r2SCAN+D3(BJ) gives stibnite-type Bi2S3 ((100) in-plane biaxial strain of -1.5%) a volume per atom of 25 A^3/atom. Experiment gives unstrained Bi2S3 (Pnma) a volume of 25.35 Å³/atom (diffraction).
GFN1-xTB (tight binding) predicts that TiMo3Se7Te (space group #156) (remark: doubtful: it relaxed to a cell whose proportions differ from the given one's by over 8%) has a volume per atom of 20 A^3/atom.
DFT-r2SCAN predicts that PbIn2SnO6 (space group #148) (at p = 3 GPa) has an effective mass of electrons of 0.31 mₑ.
r2SCAN+D3(BJ) gives NaNCO (space group #63) (at p = 8 GPa) an effective mass of electrons of 1.19 mₑ.